compound & symmetry & system & method & remark & result & measured \\
\hline
Ni$_{3}$Pd$_{3}$InSn & No. 25 & - & AM05 & doubtful: it includes the strain energy of another functional's geometry & E$_{f}$ 0.2 eV atom⁻¹ & - \\
Cd$_{2}$HgF$_{6}$ & No. 12 & - & SevenNet-0+D3(BJ) (machine-learned potential) & - & S-wave velocity of the polycrystalline material 1.464 km s⁻¹; Debye temperature Θ$_{D}$ from the average sound velocity 206.1 K & - \\
Na6LiCuS4 & C2/m & - & GGA-PBEsol & - & E$_{f}$ -1.0 eV atom⁻¹ & - \\
InSbNi$_{2}$O$_{6}$ & No. 146 & +2% biaxial strain in (0001), no Poisson relaxation & GGA-PBEsol & - & net spin moment 0.0 μB/atom & - \\
MnZrO3 & R3c & -1% biaxial strain in the (0001) plane & GGA-PBE & doubtful & harmonic mean of the directional hole effective masses 6.553 mₑ & - \\
Co2Pt2PdNi & C2/m & - & GGA-PBE & - & distance from platinum to the closest atom in its first coordination shell 2.634 angstrom; distance from Pt to its farthest first-shell neighbor 2.701 angstrom & - \\
NbMoN2 & P-3m1 & at 10 GPa & SCAN & - & mean atomic volume 10 Å³ per atom & - \\
hcp Sc & P63/mmc & - & GGA-PBEsol & - & mean atomic volume 24 Å³ per atom & volume = 24.81 Å³/atom (diffraction) \\
Ge$_{3}$C & No. 115 & - & DFT-LDA & - & mean atomic volume 16 Å³ per atom & - \\
AgAu$_{2}$N & No. 123 & +0.5% equibiaxial strain in (001) & GGA-PBEsol & - & unit cell dimension c 4.317 angstrom; mass density 11.21 g/cm3; nearest-neighbor distance averaged over all atoms 2.117 angstrom; distance from N to its farthest first-shell neighbor 2.159 angstrom; relative change in the (001) interplanar spacing -0.319 % & - \\
antimony telluride & No. 12 & - & HSE & - & calculated direct gap E$_{g}$,dir 0.549 eV & - \\
calcium fluoride & No. 225 & uniaxially strained by +3% along [001] & PET-OMat-S (machine-learned potential) & - & mean atomic volume 14 Å³ per atom & unstrained CaF2 (Fm-3m): volume = 13.58 Å³/atom (diffraction) \\
ordered ZnS$_{0.5}$Se$_{0.5}$ & No. 156 & +4.5% biaxial strain in (0001), no Poisson relaxation & GGA-PBEsol & doubtful & mean clamped-ion dielectric constant 6.941; directionally averaged long-wavelength refractive index 2.635 & - \\
ordered PbZr$_{0.5}$Ti$_{0.5}$O$_{3}$ & No. 123 & 12 GPa & r²SCAN & - & unit cell dimension a 3.992 angstrom; unit cell dimension c 7.907 angstrom; mass density 8.560 g/cm3; nearest-neighbor distance averaged over all atoms 2.111 angstrom; distance from lead to the closest atom in its first coordination shell 2.742 angstrom; distance from Pb to its farthest first-shell neighbor 2.878 angstrom & - \\
Lu$_{3}$C$_{2}$I & No. 164 & - & PET-OMAD-S (machine-learned potential) & - & elastic modulus C$_{44}$ 52.49 GPa; Voigt-Reuss-Hill Poisson ratio ν$_{VRH}$ 0.198; polycrystalline longitudinal sound velocity 4.119 km s⁻¹; S-wave velocity of the polycrystalline material 2.528 km s⁻¹; Debye temperature Θ$_{D}$ from the average sound velocity 315.1 K & - \\
MoSeTe & No. 186 & - & GLLB-SC & - & calculated direct gap E$_{g}$,dir 1.533 eV & - \\